Q: What does LDA give for NbP$_{2}$Ta (#44) (biaxially strained by +0.5% in the (010) plane)?
A: The lattice constant a is 3.311 Å, the lattice constant b is 3.294 Å, the lattice constant c is 11.30 Å, the density is 9.046 g/cm³, the mean distance to the nearest neighbour is 2.509 Å and the shortest distance from Nb to its first shell of neighbours is 2.511 Å.

Task: estimate the r2SCAN result for WMoN2 (Imm2) (-1% uniaxial strain along [100]).
Answer: lattice constant a 2.834 Å, lattice constant b 5.755 Å, lattice constant c 4.970 Å, density 12.61 g/cm³, mean distance to the nearest neighbour 2.164 Å and shortest distance from Mo to its first shell of neighbours 2.169 Å

Q: What does PBE+D3(BJ) give for BrMoP (#187) (at 1.5 gigapascals)?
A: The lattice constant a is 3.169 Å, the lattice constant c is 12.07 Å, the density is 6.545 g/cm³, the mean distance to the nearest neighbour is 2.528 Å, the shortest distance from Mo to its first shell of neighbours is 2.432 Å and the longest distance from Mo to its first shell of neighbours is 2.623 Å.

Q: What does PBEsol give for AlBN$_{4}$Sc$_{2}$ (#156) (at 8 gigapascals)?
A: The lattice constant a is 3.162 Å, the lattice constant c is 9.969 Å, the density is 3.535 g/cm³, the mean distance to the nearest neighbour is 1.790 Å and the mean distance from the Sc site to its 4 nearest neighbours is 2.000 Å.

Q: What does r2SCAN give for Th2Sn3Bi3 (R-3m) (-3% uniaxial strain along [0001])?
A: The lattice constant a is 6.940 Å, the lattice constant c is 16.30 Å, the density is 10.60 g/cm³, the mean distance to the nearest neighbour is 3.375 Å, the shortest distance from Bi to its first shell of neighbours is 3.375 Å and the longest distance from Bi to its first shell of neighbours is 3.470 Å.

Task: estimate the PBE result for MgO$_{4}$V$_{2}$ (#74).
Answer: lattice constant a 5.876 Å, lattice constant b 6.004 Å, lattice constant c 8.517 Å, density 4.204 g/cm³, mean distance to the nearest neighbour 1.941 Å and shortest distance from V to another atom 1.883 Å
When MgO4V2 (spinel, Fd-3m) is measured, the density is 4.246 g/cm³ (X-ray density).

Task: estimate the r2SCAN result for C$_{2}$GeRe$_{4}$SiY$_{2}$ (#38) (biaxially strained by -2.4% in the (001) plane).
Answer: lattice constant a 7.173 Å, lattice constant b 3.868 Å, lattice constant c 11.11 Å, density 11.29 g/cm³, mean distance to the nearest neighbour 2.191 Å and shortest distance from C to its first shell of neighbours 1.935 Å

Q: What does PBEsol give for InN$_{5}$Sc$_{2}$Y$_{2}$ (#160)?
A: The lattice constant a is 3.314 Å, the lattice constant c is 40.02 Å, the density is 5.921 g/cm³, the mean distance to the nearest neighbour is 2.314 Å, the shortest distance from Y to its first shell of neighbours is 2.358 Å and the longest distance from Y to its first shell of neighbours is 2.399 Å.

Q: What does PBE give for AlGa$_{2}$Sb$_{3}$ (#156) (P3m1 chemical order, 17% hetero-pairs)?
A: The lattice constant a is 4.383 Å, the lattice constant c is 21.68 Å, the density is 4.896 g/cm³ and the mean distance to the nearest neighbour is 2.689 Å.

Task: estimate the PBE+D3(BJ) result for BiSb$_{3}$SeTe$_{5}$ (#160) (-3% strain applied along the [1-100] axis).
Answer: lattice constant a 4.176 Å, lattice constant c 59.87 Å, density 6.980 g/cm³, mean distance to the nearest neighbour 2.987 Å, shortest distance from Sb to its first shell of neighbours 2.807 Å and longest distance from Sb to its first shell of neighbours 3.163 Å

Task: estimate the PBE result for beta-Ge3N4 (P63/m) (+0.5% biaxial strain in the (0001) plane).
Answer: lattice constant a 8.198 Å, lattice constant c 3.117 Å, density 5.015 g/cm³, mean distance to the nearest neighbour 1.865 Å, shortest distance from Ge to its first shell of neighbours 1.865 Å and longest distance from Ge to its first shell of neighbours 1.877 Å
When unstrained Ge3N4 (P63/m) is measured, a = 8.038, c = 3.074 Å (powder). When unstrained Ge3N4 (phase not stated) is measured, the density is 5.25 g/cm³ (300 K).

Q: What does PBEsol give for AlN (#194) (+0.75% strain applied along the [11-20] axis)?
A: The lattice constant a is 2.840 Å, the lattice constant c is 4.860 Å, the density is 3.992 g/cm³, the mean distance to the nearest neighbour is 2.036 Å, the shortest distance from N to its first shell of neighbours is 2.036 Å and the longest distance from N to its first shell of neighbours is 2.048 Å.
Experimentally, unstrained AlN (phase not stated) has a density of 3.26 g/cm³ (298 K, hexagonal).

Q: What does PBEsol give for SnAl2GeO6 (R3) (-1.2% biaxial strain in the (0001) plane)?
A: The lattice constant a is 5.042 Å, the lattice constant c is 13.73 Å, the density is 5.627 g/cm³, the mean distance to the nearest neighbour is 1.929 Å, the shortest distance from Sn to its first shell of neighbours is 2.293 Å and the longest distance from Sn to its first shell of neighbours is 2.293 Å.

Q: What does LDA give for O$_{6}$PbSrTi$_{2}$ (#225)?
A: The lattice constant a is 7.752 Å, the density is 6.937 g/cm³ and the mean distance to the nearest neighbour is 2.099 Å.

Q: What does LDA give for Co$_{6}$FeMn (#123) (-0.8% strain applied along the [110] axis)?
A: The lattice constant a is 3.377 Å, the lattice constant c is 6.813 Å, the density is 9.923 g/cm³, the mean distance to the nearest neighbour is 2.379 Å, the shortest distance from Fe to its first shell of neighbours is 2.379 Å and the longest distance from Fe to its first shell of neighbours is 2.413 Å.

Q: What does PBE give for V6BiSb (P-6m2)?
A: The lattice constant a is 5.663 Å, the lattice constant c is 4.604 Å, the density is 8.265 g/cm³, the mean distance to the nearest neighbour is 2.579 Å, the shortest distance from Sb to its first shell of neighbours is 2.839 Å and the longest distance from Sb to its first shell of neighbours is 2.933 Å.

Q: What does PBE give for AgW$_{3}$ (#10) (at 5 gigapascals)?
A: The lattice constant a is 2.684 Å, the lattice constant b is 4.531 Å, the lattice constant c is 5.388 Å, the density is 16.98 g/cm³, the mean distance to the nearest neighbour is 2.684 Å and the shortest distance from W to its first shell of neighbours is 2.684 Å.

Task: estimate the PBE result for a 2D sheet of MoS$_{4}$W (-1.5% in-plane uniaxial strain perpendicular to the shortest lattice vector).
Answer: lattice constant a 3.201 Å, lattice constant b 5.445 Å, mean distance to the nearest neighbour 2.406 Å, height between the outermost atoms 3.145 Å, shortest distance from S to its first shell of neighbours 2.402 Å and longest distance from S to its first shell of neighbours 2.420 Å

Q: What does rVV10 give for Mo$_{3}$O$_{12}$W (#6) (-1.5% strain applied along the [100] axis)?
A: The lattice constant a is 3.848 Å, the lattice constant b is 3.742 Å, the lattice constant c is 14.25 Å, the density is 5.371 g/cm³, the mean distance to the nearest neighbour is 1.786 Å and the shortest distance from Mo to its first shell of neighbours is 1.687 Å.

Q: What does PBE+D3(BJ) give for Se$_{6}$Sn$_{2}$Ti (#148) (biaxially strained by -1.5% in the (0001) plane)?
A: The lattice constant a is 6.477 Å, the lattice constant c is 17.57 Å, the density is 5.923 g/cm³, the mean distance to the nearest neighbour is 2.609 Å, the shortest distance from Sn to its first shell of neighbours is 2.712 Å and the longest distance from Sn to its first shell of neighbours is 2.713 Å.

Q: What does PBE+D3(BJ) give for HfPtSe4 (P2/m) (-1% biaxial strain in the (100) plane)?
A: The lattice constant a is 5.946 Å, the lattice constant b is 3.703 Å, the lattice constant c is 6.040 Å, the density is 8.615 g/cm³, the mean distance to the nearest neighbour is 2.572 Å and the shortest distance from Hf to its first shell of neighbours is 2.644 Å.

Task: estimate the PBEsol result for Ba2BiNbO6 (P4/mmm) (at 4 GPa).
Answer: lattice constant a 4.240 Å, lattice constant c 8.457 Å, density 7.345 g/cm³, mean distance to the nearest neighbour 2.229 Å, shortest distance from Ba to its first shell of neighbours 2.981 Å and longest distance from Ba to its first shell of neighbours 3.007 Å

Q: What does PBEsol give for Tl2Ga2SeTe3 (Pmm2) (at 4.5 GPa)?
A: The lattice constant a is 3.975 Å, the lattice constant b is 5.853 Å, the lattice constant c is 8.476 Å, the density is 8.504 g/cm³ and the mean distance to the nearest neighbour is 2.776 Å.

Q: What does PBE give for Al$_{3}$In$_{5}$N$_{8}$ (#156) (biaxially strained by +1.6% in the (0001) plane)?
A: The lattice constant a is 3.449 Å, the lattice constant c is 22.09 Å, the density is 5.596 g/cm³, the mean distance to the nearest neighbour is 2.028 Å, the shortest distance from N to its first shell of neighbours is 1.882 Å and the longest distance from N to its first shell of neighbours is 2.209 Å.

Q: What does r2SCAN+D3(BJ) give for Bi2O3 (Fd-3m)?
A: The lattice constant a is 11.18 Å, the density is 8.850 g/cm³, the mean distance to the nearest neighbour is 2.117 Å, the shortest distance from O to its first shell of neighbours is 2.117 Å and the longest distance from O to its first shell of neighbours is 2.117 Å.
In the lab, Bi2O3 (α (bismite), P21/c) shows a density of 9.371 g/cm³ (298 K, X-ray density).

Task: estimate the PBEsol result for O$_{2}$Ti (#227).
Answer: lattice constant a 8.344 Å, density 1.826 g/cm³, mean distance to the nearest neighbour 1.807 Å, shortest distance from O to its first shell of neighbours 1.807 Å and longest distance from O to its first shell of neighbours 1.807 Å
Experimentally, O2Ti (rutile, P42/mnm) has a density of 4.23 g/cm³ (natural mineral).

Task: estimate the PBEsol result for a 2D sheet of BNO$_{2}$.
Answer: lattice constant a 2.334 Å, lattice constant b 2.750 Å, mean distance to the nearest neighbour 1.434 Å, height between the outermost atoms 2.620 Å, shortest distance from O to its first shell of neighbours 1.370 Å and longest distance from O to its first shell of neighbours 1.497 Å

Task: estimate the PBEsol result for Li$_{2}$NbO$_{6}$Ta (#146) (biaxially strained by +1.6% in the (0001) plane).
Answer: lattice constant a 5.209 Å, lattice constant c 13.65 Å, density 5.961 g/cm³, mean distance to the nearest neighbour 1.939 Å, shortest distance from Li to its first shell of neighbours 2.083 Å and longest distance from Li to its first shell of neighbours 2.290 Å

Task: estimate the r2SCAN+D3(BJ) result for TaWMoS6 (P3m1) (+1.5% biaxial strain in the (0001) plane).
Answer: lattice constant a 3.271 Å, lattice constant c 18.19 Å, density 6.437 g/cm³, mean distance to the nearest neighbour 2.435 Å, shortest distance from W to its first shell of neighbours 2.426 Å and longest distance from W to its first shell of neighbours 2.428 Å

Q: What does r2SCAN give for TaNbMoP3 (Amm2) (+2% uniaxial strain along [100])?
A: The lattice constant a is 6.661 Å, the lattice constant b is 3.270 Å, the lattice constant c is 17.04 Å, the density is 8.280 g/cm³, the mean distance to the nearest neighbour is 2.503 Å and the shortest distance from Nb to its first shell of neighbours is 2.534 Å.

Task: estimate the PBE result for Al$_{2}$LuO$_{6}$Y (#155) (biaxially strained by -2% in the (0001) plane).
Answer: lattice constant a 5.174 Å, lattice constant c 12.81 Å, density 6.939 g/cm³, mean distance to the nearest neighbour 1.940 Å, shortest distance from Lu to its first shell of neighbours 2.159 Å and longest distance from Lu to its first shell of neighbours 2.159 Å

Q: What does PBE give for AlAsInSb (#160)?
A: The lattice constant a is 4.384 Å, the lattice constant c is 21.37 Å, the density is 4.741 g/cm³, the mean distance to the nearest neighbour is 2.582 Å, the shortest distance from Al to its first shell of neighbours is 2.480 Å and the longest distance from Al to its first shell of neighbours is 2.685 Å.